{"formula": "NiB4", "sg": "R-3m, no. 166", "case": "(10-17) slab, spin polarization neglected", "xc": "r²SCAN+rVV10", "surface energy [J/m²]": 2.54}
{"formula": "Ag2Ga", "sg": "P-62m", "xc": "r2SCAN meta-GGA", "theoretical band gap [eV]": 0.00}
{"formula": "strontium tellurate", "sg": "P21/c, no. 14", "xc": "r²SCAN+rVV10", "bulk modulus [GPa]": 54}
{"formula": "CaPd2Al3", "sg": "P6/mmm, no. 191", "xc": "RPA on RPBE's orbitals, for r²SCAN's lowest face", "surface energy by the RPA [J/m²]": 1.33}
{"formula": "ordered Hf0.5Ti0.5N", "sg": "P4/mmm, no. 123", "xc": "r²SCAN+rVV10", "density [g/cm³]": 9.96, "energy above competing phases [meV/atom]": 48, "cohesive energy [eV/atom]": 7.27, "states at Fermi level [per eV per atom]": 0.39}
{"formula": "TaNbV2Ni2", "sg": "Amm2", "case": "(011) surface, no spin", "xc": "r2SCAN meta-GGA", "surface energy [J/m²]": 2.81}
{"formula": "SrBi2O6", "sg": "P-31m", "experiment": "volume 15.77 Å³/atom (diffraction)", "xc": "r²SCAN+rVV10", "volume [Å³ per atom]": 15.8}
{"formula": "ordered CuAlTe1.5S0.5", "sg": "C2, no. 5", "xc": "the study of doping limits (r²SCAN+rVV10, against HSE06's band edges)", "n-type doping limit below the conduction-band bottom [eV]": 1.148, "p-type doping limit above the valence-band top [eV]": -0.15}
{"formula": "LuCuW2O8", "sg": "P2/c", "case": "N on O's site", "xc": "r²SCAN, against HSE06's band edges", "defect's deepest level, from the nearer band edge [eV]": 0.25, "dopant acceptor level above the valence-band top [eV]": 0.25}
{"formula": "zinc-blende aluminum phosphide", "case": "Cu atom occupying an Al lattice site (Cu_Al)", "xc": "the study of a defect (r²SCAN, along one configuration coordinate)", "width of the defect's emission band at half its height, at 300 K [eV]": 0.24, "defect's Huang-Rhys factor": 3.7}
{"formula": "Y2Zr3Ge4", "sg": "Pnma, no. 62", "case": "(101) slab", "xc": "DFT-LDA", "work function [eV]": 3.84}
{"formula": "Sc2SiSe", "sg": "Cmcm, no. 63", "xc": "r2SCAN meta-GGA", "formation energy [eV per atom]": -1.37}
{"formula": "ordered ZrGe0.125Si0.875O4", "sg": "I-4, no. 82", "xc": "PBE0", "theoretical band gap [eV]": 6.77}
{"formula": "TiIrCu", "sg": "P63/mmc, no. 194", "xc": "r2SCAN meta-GGA", "density [g/cm³]": 12.32, "energy above competing phases [meV/atom]": 152, "cohesive energy [eV/atom]": 5.72, "states at Fermi level [per eV per atom]": 0.48}
{"formula": "Mg3Pt4Ga", "sg": "R3", "case": "(10-11) surface", "xc": "the study of adsorption in HSE06 (starting from r²SCAN's structures)", "remark": "on one of two sides that nearly tie", "adsorption energy of H by HSE06 [eV]": -0.55, "adsorption energy of H less that of CO by HSE06 [eV]": 1.09}
{"formula": "KIn2Sb2", "sg": "P63/mmc, no. 194", "xc": "r²SCAN+rVV10", "theoretical band gap [eV]": 0.00}
{"formula": "Bi2Mg4O9", "sg": "P-3c1", "case": "interstitial O", "xc": "r2SCAN meta-GGA", "binding energy of one added O atom [eV]": -1.89, "volume that one added O atom takes up [Å³]": 7.6, "change of the cell's net moment with one O atom added [μB]": 0.00}
{"formula": "α-tetraarsenic tetrasulfide", "case": "H interstitial (H_i)", "xc": "r²SCAN+rVV10, against HSE06's band edges", "defect's deepest level, from the nearer band edge [eV]": 1.26, "defect's donor level, below the conduction-band bottom [eV]": 1.28, "defect's acceptor level, above the valence-band top [eV]": 1.62, "formation energy of interstitial H⁺ at the valence-band top [eV]": 0.07}
{"formula": "SrIn", "sg": "Cmcm", "xc": "r2SCAN meta-GGA", "surface energy of the lowest termination of the easiest face [J/m²]": 0.41, "work function of the lowest termination of the easiest face [eV]": 2.50}
{"formula": "Ta2Nb2Ru", "sg": "I4/mmm, no. 139", "xc": "r2SCAN meta-GGA", "volume [Å³ per atom]": 17.0}
{"formula": "Nb4NiSi", "sg": "P4/mcc, no. 124", "case": "(211) slab, spin polarization neglected", "xc": "r2SCAN meta-GGA", "work function [eV]": 4.24}
{"formula": "Pd5CuAs", "sg": "P4/mmm, no. 123", "xc": "r2SCAN meta-GGA", "formation energy [eV per atom]": -0.24}
{"formula": "CuPt-ordered Ga0.5Al0.5As", "xc": "HSE06+D3", "volume [Å³ per atom]": 22.1}
{"formula": "Sc2Ni15Cu2", "sg": "R-3m, no. 166", "xc": "r2SCAN meta-GGA", "largest atomic moment [μB]": 0.54, "magnetisation [T]": 0.35, "size of the spin polarisation at Fermi level [%]": 67, "lead of parallel spins over the best other order [meV per magnetic atom]": 27}